{"compound": "Cu4Cl3Br", "space_group": "P3m1", "system": "+1.2% uniaxial strain along [1-100]", "method": "DFT (PBEsol)", "energy relative to the unstrained structure [meV/atom]": 0.124}
{"compound": "monoclinic In2GaAlO6", "space_group": "Cm", "method": "LAK", "m_h* (harmonic average over directions) [m_0]": 2.413}
{"compound": "hexagonal TiS2 (titanium disulfide)", "space_group": "P6_3mc", "method": "rev-vdW-DF2", "V/N [A^3/atom]": 19.2, "experiment": "TiS2 (C2/m): volume = 39.12 Å³/atom (diffraction)"}
{"compound": "hexagonal RuRh", "space_group": "P-6m2", "method": "DFT (PBE)", "density of states within about 0.2 eV of the Fermi energy [states/eV per atom]": 1.168, "mean Fermi velocity ⟨v_F⟩ [10⁵ m/s]": 4.454, "ΔE relative to the CuPt-type structure [meV/atom]": -23.28}
{"compound": "hexagonal InGaSSe", "space_group": "P-6m2", "system": "uniaxial strain ∥ [0001]: -1%", "method": "PBE+D3(BJ)", "lattice constant a [Å]": 3.808, "unit cell dimension c [Å]": 16.00, "density ρ [g/cm³]": 4.886, "average nearest-neighbor distance [Å]": 2.509, "d_min(S–first shell) [Å]": 2.407, "first-shell S bond distance (max.) [Å]": 2.407}
{"compound": "monoclinic Ga3AlAs3Sb", "space_group": "Cm", "system": "sheared by +5.4% between the [010] and [100] axes", "method": "GFN1-xTB (tight binding)", "energy relative to the unstrained structure [meV/atom]": 4.563, "shear stress [GPa]": 1.106}
{"compound": "cubic TiPd2Zn", "space_group": "Fm-3m", "method": "MS2", "density of states within about 0.2 eV of the Fermi energy [states/eV per atom]": 0.677, "mean Fermi velocity ⟨v_F⟩ [10⁵ m/s]": 4.131}
{"compound": "laffittite (AgHgAsS3)", "method": "DFT (PBEsol)", "calculated band-gap energy [eV]": 1.09, "experiment": "optical gap = 1.9 eV (at an unstated temperature)"}
{"compound": "trigonal MnFePtCo9", "space_group": "P3m1", "system": "(0001)-plane biaxial strain: -2%", "method": "SevenNet-0 (machine-learned potential)", "V/N [A^3/atom]": 11.1}
{"compound": "L12 PdFe3", "space_group": "Pm-3m", "system": "spin polarisation off", "method": "DFT (PBE)", "lattice constant a [Å]": 3.584, "density ρ [g/cm³]": 9.883, "average nearest-neighbor distance [Å]": 2.534, "experiment": "PdFe3 (Pm-3m): a = 3.818 Å (diffraction)"}
{"compound": "trigonal GaAlN2", "space_group": "P3m1", "system": "uniaxial strain ∥ [0001]: +1.5%", "method": "HSE06@PBE", "calculated band-gap energy [eV]": 3.68}
{"compound": "monoclinic ZrSnS2Se2", "space_group": "Cm", "system": "(100)-plane biaxial strain: -2.4%", "method": "r2SCAN+D3(BJ)", "V/N [A^3/atom]": 23.9}